ordered In0.75Ga0.25P (P-43m) | DFT-PBEsol | calculated energy band gap 0.77 eV; vs observed: In0.75Ga0.25P (P63mc): band gap 1.6 eV (nanostructure, 10 K, photoluminescence assigned to band-to-band emission)
Cd12S10TeSe (P1) | DFT-PBEsol | calculated energy band gap 0.67 eV